Simulation summary

Cd3ZnSSe3 in Cm, +3% biaxial strain in the (001) plane / PBE / electron effective mass m*: 0.07 m0
trigonal ReTe₂ in P-3m1 / SevenNet-l3i5 (machine-learned potential) (remark: doubtful: it includes the strain energy of another functional's geometry) / energy difference ΔE with respect to the trigonal prismatic 2H phase: -63.25 meV atom⁻¹
monoclinic TiSi₂O₆ in C2 / PBEsol / mass density: 2.529 g/cm^3 / average nearest-neighbor distance: 1.642 Å / unit cell dimension a: 9.379 Å / lattice constant b: 4.944 Å / lattice parameter c: 5.667 Å / cell angle beta (conventional cell): 91.40 degrees
W2S3Te in P3m1, -3.6% uniaxial strain along [1-100] / SevenNet-l3i5+D3(BJ) (machine-learned potential) / V/N: 18.8 Å3/atom
SnSe2 in I-42d / HSE06@PBE / calculated E_gap: 2.08 eV; vs lab value: SnSe2 (trigonal, P-3m1): band gap 0.97 eV
RbNaH2O2 in Pm, -3% uniaxial strain along [001], other dimensions held / PBEsol (remark: without LO-TO splitting) / highest-frequency Γ mode without LO–TO splitting: 3714 cm⁻¹
orthorhombic Y₄HfZrO₁₀ in Amm2, +2.25% biaxial strain in the (100) plane, other dimensions held / PBE / average nearest-neighbor distance: 2.159 Å / smallest first-neighbour distance of yttrium: 2.248 Å / d_max from Y to its first coordination shell: 2.475 Å
tetragonal Ga₄AlSb₅ in I-4 / PET-OMat-S (machine-learned potential) / B_0: 47 GPa
SiIn in I-4m2 / rSCAN / V/N: 21.2 Å3/atom
Ge₂SSe, 2D slab, +2% uniaxial strain in its plane, at right angles to a shortest lattice vector, other dimensions held / PBE / calculated E_gap: 1.17 eV
cubic ZnMn₂Te₄ in Fd-3m / PBEsol / total magnetic moment per atom: 1.11 μB per atom
trigonal ZrCrSb₂ in P-3m1 / PBEsol (remark: not the ground state) / total magnetic moment per atom: 0.73 μB per atom
trigonal FeCoCu in P3m1 / PBEsol / average v_F: 2.679 10⁵ m/s
chalcopyrite CuGaSe2 in I-42d, +1% uniaxial strain along [110] / revPBE+D3(BJ) / V/N: 21.6 Å3/atom; vs lab value: unstrained CuGaSe2 (I-42d): volume 21.76 Å³/atom (293 K, diffraction)
tetragonal Mn₂ZnAl in P4/mmm, +1.6% uniaxial strain along [001] / PBE / electronic density of states near the Fermi level (within about 0.2 eV): 0.684 states/eV per atom / average v_F: 3.782 10⁵ m/s / spin polarization ratio near the Fermi energy: -45.55 % / highest spin magnetic moment among all atomic sites: 2.557 Bohr magnetons
W7Co in Im-3m / PBE / V/N: 15.6 Å3/atom
PbSeO3, sheet, -1.5% biaxial strain in its plane / PBE0@PBE / ionization potential (IP): 7.16 eV
BaSrO2 in R-3m / PBEsol / lowest zone-centre optic mode frequency (negative when imaginary): 82.75 cm⁻¹
NaCl-type LaAs, +1.5% uniaxial strain along [110], other dimensions held / PBEsol (remark: without LO-TO splitting) / highest-frequency Γ mode without LO–TO splitting: 133 cm⁻¹
monoclinic Mg₂Sn₂GeO₈ in C2/m / rigid-ion Morse (force field) / V/N: 11.8 Å3/atom
In2Ga2P3As in R3m, -1.5% uniaxial strain along [0001] / r2SCAN / directionally averaged hole effective mass (harmonic mean): 0.188 m0 / strain energy per atom: 2.281 meV atom⁻¹ / uniaxial stress (tension positive): -2.043 GPa
trigonal Ce₂ZrO₆ in P-3m1, +1.6% biaxial strain in the (0001) plane / mBJ / calculated E_gap: 1.84 eV
B1 NaCl / PBE+SOC (remark: without LO-TO splitting) / highest-frequency Γ mode without LO–TO splitting: 170 cm⁻¹; vs lab value: NaCl (Fm-3m): highest zone-centre phonon 164 cm⁻¹ (film, far-infrared transmission)
monoclinic Si₈C₇Ge in Pm, -1.5% uniaxial strain along [010] / PBEsol / d_max from Ge to its first coordination shell: 2.240 Å / average lateral strain: 0.262 %